Computed values

| compound | space group | case | functional | remark | result | lab value |
|---|---|---|---|---|---|---|
| NaSn<sub>5</sub> | P-42<sub>1</sub>m | In<sub>Na</sub> defect, 1 out of 4 | DFT (LDA) | - | density of states within about 0.4 eV of the Fermi energy 0.259 states/eV per atom | - |
| red mercuric iodide | - | sheet, layer count 2 | r²SCAN+D3(BJ) | - | VBM depth below vacuum 6.30 eV | - |
| marcasite chromium diantimonide | - | (010) facet, t<sub>film</sub> = 13.8 Å | DFT (r2SCAN) | not the ground state | net spin moment 1.08 Bohr magnetons per atom | - |
| CGe<sub>3</sub>PbSi<sub>3</sub> | Cm | (010) facet, t<sub>film</sub> = 3.8 Å | DFT (PBEsol) | - | mean nearest-neighbour (NN) spacing 2.194 Å; geometric slab thickness excluding atomic radii 2.845 Å; minimum interatomic distance 1.830 Å | - |
| Pb<sub>3</sub>S<sub>2</sub>Se | C2/m | (100) facet, t<sub>film</sub> = 12.9 Å | DFT (PBE) | - | γ<sub>surf</sub> 0.26 J/m^2 | - |
| IrNiSi<sub>2</sub> | Pmn2<sub>1</sub> | (100) facet, t<sub>film</sub> = 12.2 Å | optB88-vdW | - | vacuum work function 5.13 eV | - |
| Li<sub>2</sub>Na<sub>2</sub>SeTe | R3m | - | DFT (PBEsol) | - | cell length a 4.723 Å; c 23.06 Å; density 2.980 g/cc; mean nearest-neighbour (NN) spacing 2.818 Å; minimum interatomic distance 2.743 Å | - |
| S<sub>3</sub>TaTeW | P3m1 | - | optB86b-vdW | doubtful: it includes the strain energy of another functional's geometry | formation energy from the elements -0.85 eV atom⁻¹ | - |
| L11 NiCu | R-3m | (10-10) surface, 4.3 Å film | DFT (PBEsol) | - | γ<sub>surf</sub> 2.32 J/m^2 | - |
| Hf2CN | P4/mmm | O substituting for N, 1 in 8 | DFT (PBE) | - | cell length a 3.255 Å; c 4.593 Å; average of the 6 shortest interatomic distances from the doping site 2.372 Å; relative change in volume per atom 0.132 % | - |
| magnesium metasilicate | C2/m | (100) facet, t<sub>film</sub> = 5.2 Å | rigid-ion Morse (force field) | - | γ<sub>surf</sub> 1.17 J/m^2 | - |
| Cl<sub>2</sub>CrO<sub>2</sub>V | Pmm2 | - | rev-vdW-DF2 | - | cell volume per atom 16.0 Å³ per atom | - |
| beta-lithium aluminide | - | (110) facet, t<sub>film</sub> = 9.0 Å | PET-MAD-S 1.6 (machine-learned potential) | - | γ<sub>surf</sub> 0.80 J/m^2 | - |
| As<sub>2</sub>BeGe | R3m | Ga<sub>Ge</sub> defect, 1 out of 7 | DFT (PBEsol) | - | cell length a 3.813 Å; c 18.70 Å; average of the 4 shortest interatomic distances from the doping site 2.444 Å; relative change in volume per atom -0.132 % | - |
| GeHfSiZr | Pmn2<sub>1</sub> | (100) facet, t<sub>film</sub> = 5.7 Å | DFT (PBEsol) | - | vacuum work function 3.82 eV | - |
| NaAgSc2Te4 | P4/mmm | Br substituting for Te (next to 2 Ag and 4 Sc), 1 in 16 | DFT (r2SCAN) | - | density of states within about 0.4 eV of the Fermi energy 0.254 states/eV per atom | - |
| Pb2MgMoO6 | I4/m | - | DFT (PBE) | - | formation energy from the elements -1.78 eV atom⁻¹ | - |
| LuYO2F2 | R3m | Se substituting for F (next to 3 F, 1 Lu, 3 O and 3 Y), 1 in 8 | AM05 | - | total spin magnetic moment of the cell 1 μB; largest local magnetic moment (spin contribution) 0.572 μB | - |
| lutetium nickel borocarbide | I4/mmm | (100) facet, t<sub>film</sub> = 5.1 Å | DFT (PBE) | - | density of states within about 0.2 eV of the Fermi energy 0.522 states/eV per atom | - |
| ZrMoN2 | P3m1 | neutral N vacancy, under -0.5% of biaxial strain in the (0001) plane (on the ordered crystal's own axes), 36-atom cell, from the pure elements | DFT (PBEsol) | - | E<sub>form</sub> 1.13 eV | - |
| magnesium oxide | I4/mmm | neutral Li<sub>i</sub> defect, (001)-oriented, in-plane biaxial strain of -1.2%, supercell size 32 atoms | DFT (PBE) | doubtful | total spin magnetic moment of the cell 0.282 μB; largest local magnetic moment (spin contribution) 0.005 μB | - |
| Hg3SeTe2 | I-4m2 | - | PBE0 | - | computed width of the largest electronic gap close to E<sub>F</sub> 0.985 eV; computed energy gap between occupied and unoccupied states 0.985 eV | - |
| Sn3SiS8 | C2/m | sheet, 1 layer | HSE06@PBE | - | VBM depth below vacuum 7.15 eV | - |
| MoS<sub>4</sub>W | P-6m2 | neutral Vac<sub>S</sub> defect (next to 3 Mo), +1.6% biaxial (0001) strain, 24-atom supercell, elemental reference states | PET-MAD-S 1.6 (machine-learned potential) | doubtful: it includes the strain energy of another functional's geometry | E<sub>form</sub> 3.02 eV | - |
| TaTiSi2 | Cmmm | (100) surface, 5.4 Å film | PET-OMat-S (machine-learned potential) | - | γ<sub>surf</sub> 1.89 J/m^2 | - |
| Si2GeSn | R3m | (11-20) surface, 6.2 Å film, hydrogen-capped | DFT (PBE) | doubtful: the reference from which the result counts may be unsound | surface energy referenced to the bulk and molecular H<sub>2</sub> 0.145 J/m^2 | - |
| BrCdCl<sub>5</sub>Ge | - | sheet | DFT (r2SCAN) | - | computed energy gap 2.82 eV | - |
| AlAsInSb | R3m | (11-20) facet, t<sub>film</sub> = 6.6 Å | PET-OMat-S (machine-learned potential) | - | γ<sub>surf</sub> 0.51 J/m^2 | - |
| NbNi3 | Pmmn | (100) surface, 4.2 Å film | DFT (LDA) | - | vacuum work function 4.73 eV | - |
| chromium trioxide | Ama2 | - | PET-OMAD-S+D3(BJ) (machine-learned potential) | - | cell volume per atom 13.8 Å³ per atom | volume 14.71 Å³/atom (diffraction) |
| gold(I) iodide | P4<sub>2</sub>/ncm | sheet, thickness 1 layer | PET-OMAD-S+D3(BJ) (machine-learned potential) | - | energy of cleavage 0.57 J/m^2 | - |
| Au<sub>2</sub>Cd<sub>3</sub>Ni<sub>3</sub> | Pmmm | - | DFT (LDA) | - | density of states within about 0.4 eV of the Fermi energy 0.610 states/eV per atom | - |